Computed values

Task: estimate the EAM (force field) result for Al1 Au1 Ti1 in I4mm, tetragonal (remark: doubtful: it relaxed to a cell whose proportions differ from the given one's by over 8%).
Answer: V/N 17.7 Å^3/atom

Task: estimate the r2SCAN result for I substituting for Cl (site 1 of 3) in CsCaMnCl6 in C2 (1 in 18).
Answer: lattice parameter a 6.968 Å, b lattice parameter 11.39 Å, unit-cell parameter c 7.736 Å, mean dopant–nearest-neighbour distance 2.700 Å and change in average atomic volume 1.892 %

Q: What does PBEsol give for the Np1 Pd2 Si2(1 0 0) surface in I4/mmm, tetragonal (6.0 Å slab) (remark: not the ground state)?
A: The E_surf is 1.82 J/m².

Task: estimate the r2SCAN result for the Al1 In2 N3(101̄0) surface in P3̄m1, trigonal (8.2 Å slab).
Answer: E_surf 2.22 J/m²

Q: What does PET-OMAD-S (machine-learned potential) give for the (110) surface of Ba4SrZn5 in P4/mmm (8.4 Å film)?
A: The E_surf is 0.38 J/m².

Task: estimate the HISS result for the Ag1 Mo5(1 1 0) surface in C2/m, monoclinic (7.7 Å slab).
Answer: calculated bandgap energy 0.00 eV

Q: What does PBEsol give for Ca2 Co1 O6 W1 in Fm3̄m, cubic (remark: doubtful: the cell isn't fully relaxed)?
A: The V/N is 11.7 Å^3/atom.
Experimentally, Ca2 Co1 O6 W1 (P21/c) has a volume of 11.67 Å³/atom (diffraction).

Q: What does r2SCAN give for the Ba1 Pt2 Y1(1 1 0) surface in P4/mmm, tetragonal (7.5 Å slab)?
A: The E_vac − EF is 2.56 eV.

Task: estimate the r2SCAN result for Mg5 Pd1 in P4/mmm, tetragonal.
Answer: lattice parameter a 3.236 Å, unit-cell parameter c 11.57 Å, crystallographic density Dx 3.125 g/cm³, average nearest-neighbour interatomic distance 2.932 Å and shortest interatomic distance d_min 2.731 Å

Q: What does PBEsol give for Ba1 Cd2 Cs2 Se4 in C2/m, monoclinic?
A: The shear modulus (VRH average) is 11.92 GPa, the E_Hill is 29.91 GPa, the Voigt-Reuss-Hill Poisson ratio ν_VRH is 0.254, the longitudinal acoustic velocity (polycrystalline average) is 2.661 km/s and the speed of sound (shear waves, polycrystal) is 1.528 km/s.

Q: What does HSE12 give for a sheet of MnCr2O8?
A: The calculated largest spacing between adjacent energy levels near the Fermi level is 3.369 eV, the calculated energy gap between occupied and unoccupied states is 3.369 eV and the largest atomic spin magnetic moment is 2.720 μB.

Task: estimate the r2SCAN result for Ga-site Sc in rock-salt GaN (1 of 16 replaced).
Answer: energy of substitution -3.84 eV

Q: What does MACE-MPA-0 (machine-learned potential) give for the F8 Mg1 Sr1 Zn2(0 1 0) surface in Cmmm, orthorhombic (7.0 Å slab)?
A: The E_surf is 0.37 J/m².

Task: estimate the PET-OMat-S (machine-learned potential) result for the Al2 Hf1 Ir1(0 1 0) surface in Cmcm, orthorhombic (9.6 Å slab).
Answer: E_surf 1.60 J/m²

Task: estimate the HISS result for Al2 Ba1 In2 Ir1 in Pmc2₁, orthorhombic.
Answer: calculated bandgap energy 0.00 eV

Task: estimate the PET-MAD-S 1.6 (machine-learned potential) result for In4NP2As in Cm.
Answer: formation energy -0.21 eV atom⁻¹